[r²SCAN] B2 CoGa [Pm3̄m], (111)-plane biaxial strain: +0.75%: volume = 11.6 Å³/atom [expt.: unstrained CoGa (Pm-3m): volume 11.98 Å³/atom (diffraction)]
[r²SCAN] gold silver germanide Au₄Ag₄Ge [I4/mmm]: theoretical bandgap energy = 0.00 eV
[MACE-MPA-0 (machine-learned potential)] Sc5AsTe4 [Immm]: formation energy per atom = -1.20 eV per atom
[r²SCAN] In₃As₂Sb [Immm]: length of lattice vector a = 4.032 Å, b = 5.851 Å, unit-cell parameter c = 12.58 Å, mass density = 6.892 g/cc, average nearest-neighbor distance = 2.823 Å, shortest As–neighbor distance in the first coordination shell = 2.782 Å
[SevenNet-0 (machine-learned potential)] U₂Ni₃Al intermetallic [P6₃/mmc]: volume = 15.3 Å³/atom
[r²SCAN] Ti2SiMoC4 [P3m1], -1% biaxial strain in the (0001) plane: electronic density of states near the Fermi level (within about 0.4 eV) = 0.359 states/eV per atom, energy relative to the unstrained structure = 2.612 meV atom⁻¹, average of the two in-plane principal stresses (tension taken as positive) = -3.366 GPa
[r²SCAN] thallium zinc fluoride Tl₂ZnF₄ [I4/mmm]: volume = 16.7 Å³/atom
[TASK] PtS₂Cl₆ [P1̄], P = 2 GPa: theoretical minimum vertical band gap = 2.321 eV
[PET-OMat-S (machine-learned potential)] Sc2SbBi [R-3m]: elastic stiffness constant C44 = 42.12 GPa, VRH Poisson's ratio = 0.293, longitudinal wave velocity of the polycrystalline aggregate = 3.856 km/s, aggregate shear-wave velocity VS = 2.086 km/s, Debye temperature from elastic wave velocities = 232.3 K
[r²SCAN] vanadium gallium oxide V₇Ga₂O₆ [C2/m], same cell size and shape as Ti₇Ga₂O₆: average nearest-neighbor distance = 2.064 Å, mean radius of the first coordination shell around the vanadium site = 2.033 Å
[r²SCAN] CrIr₂ intermetallic [Cm]: volume = 13.3 Å³/atom
[SevenNet-0 (machine-learned potential)] Nb5Mn4Ru [P4/mmm]: volume = 14.7 Å³/atom